First-principles data

Compound & Space group & Case & Method & Remark & Result & measured \\
\hline
VNb3N4 & No. 187 & - & r2SCAN & - & crystal density 7.77 g/cm3; energy above the lowest-energy combination of other phases 55 meV atom⁻¹; E_coh 6.68 eV per atom; electronic DOS g(EF) 0.09 per eV per atom & - \\
GaAs5 & No. 33 & - & mTASK & - & computed lowest vertical gap relative to Eg at the mTASK level 0.00 eV & - \\
Ga2Al2SnO8 & C2/m & - & r2SCAN & - & shear modulus 85 GPa; E 218 GPa & - \\
Al3CrO6 & R3 & temperature: 300, grain: 20 & r²SCAN+U & without scattering by spins & largest eigenvalue of κ_lat (r2SCAN+U, phonon BTE, T = 300 K) 29.77 W m⁻¹ K⁻¹; directionally averaged isotopically pure lattice thermal conductivity κ_lat at 300 K from the Boltzmann transport equation with r²SCAN+U 28.81 W m⁻¹ K⁻¹; BTE-calculated LTC along the a axis at 300 K using r2SCAN+U 28.17 W m⁻¹ K⁻¹; lattice thermal conductivity along the b axis at 300 K (BTE, r2SCAN+U) 28.17 W m⁻¹ K⁻¹; κL along c at 300 K (r2SCAN+U, phonon BTE) 29.77 W m⁻¹ K⁻¹ & - \\
LiGe & P2/m & - & r2SCAN & - & volume 15.6 Å^3/atom & LiGe (I41/a): volume = 17.23 Å³/atom (293 K, diffraction) \\
CdAgCsTeSe(100) surface & No. 62 & - & r²SCAN+rVV10 & - & ionization potential (IP) 2.83 eV & - \\
TaBi3O7 & No. 20 & - & HSE06 & - & computed E_gap 3.37 eV & - \\
HgGeSb2 & No. 122 & - & r²SCAN+rVV10 & - & net spin moment 0.00 μB/atom & - \\